Task: estimate the HSEsol result for tetradymite-type Sb2SeTe2.
Answer: formation energy -0.19 eV/atom

Q: What does revPBE give for L21 Co2FeGa?
A: The length of lattice vector a is 5.757 angstrom.
When it is measured, a = 5.737 Å.

Q: What does vdW-DF3-opt2 give for perovskite potassium cobalt fluoride in Pm-3m, No. 221 (remark: in its own antiferromagnetic order)?
A: The magnetic moment is 0.00 μB/atom.

Q: What does RPBE give for monoclinic AlI3 (aluminum iodide) in P21/c, No. 14 (remark: it relaxed far from the starting structure)?
A: The volume is 72.6 Å³/atom.
In the lab, AlI3 (P21/c) shows a volume of 41.17 Å³/atom (diffraction).

Q: What does vdW-DF-cx give for tetragonal CsPb2Br5 in I4/mcm?
A: The length of lattice vector a is 8.420 angstrom and the cell parameter along the c axis is 14.963 angstrom.
Experiment gives it a = 8.48, c = 15.25 Å (body-centered tetragonal, 300 K).

Task: estimate the BEEF-vdW result for L21 InPd2Ti.
Answer: volume 17.1 Å³/atom

Q: What does r²SCANh give for body-centered cubic sodium?
A: The length of lattice vector a is 4.224 angstrom.
As measured, Na (Im-3m) has a = 4.29 Å (bcc, 298 K).

Task: estimate the PBE0 result for TmFeO3 in Pnma.
Answer: high-frequency dielectric constant 4.89

Task: estimate the CAM-B3LYP result for wurtzite-stannite copper cadmium germanium sulfide (on the r2SCAN structure).
Answer: calculated band gap E_g 4.36 eV
Measurements on it find a band gap of 2.05 eV (orthorhombic wurtzite-like, quoted from earlier experiment).

Q: What does r²SCAN+D4 give for rock-salt CsH in Fm-3m?
A: The length of lattice vector a is 6.303 angstrom.
Experiment gives CsH (Fm-3m) a = 6.389 Å (rock-salt).

Task: estimate the HSE06 with spin-orbit coupling result for M'-yttrium tantalate (on the r2SCAN structure).
Answer: calculated minimum direct band gap 6.11 eV
Experiment gives YTaO4 (C2/c) a band gap of 5.0 eV (transmittance).

Task: estimate the RPBE result for SrIn2O4 in Pnma.
Answer: volume 14.2 Å³/atom
As measured, SrIn2O4 (Pnma) has a volume of 13.10 Å³/atom (diffraction).

Task: estimate the SCAN result for chalcopyrite silver indium sulfide in I-42d, No. 122.
Answer: calculated minimum direct band gap 0.73 eV
Measurements on it find a band gap of 1.9 eV (chalcopyrite, direct, at unspecified low temperature, electroreflectance).

Q: What does rVV10 give for In2BP3O12 in P63/m?
A: The volume is 12.8 Å³/atom.
As measured, it has a volume of 12.42 Å³/atom (293 K, diffraction).

Q: What does revPBE give for A15 GeV3?
A: The magnetic moment is 0.00 μB/atom.

Q: What does r²SCAN0 give for orthorhombic Ba3Gd2P4S16 in Pbcn, No. 60 (remark: in its own antiferromagnetic order)?
A: The magnetic moment is 0.00 μB/atom.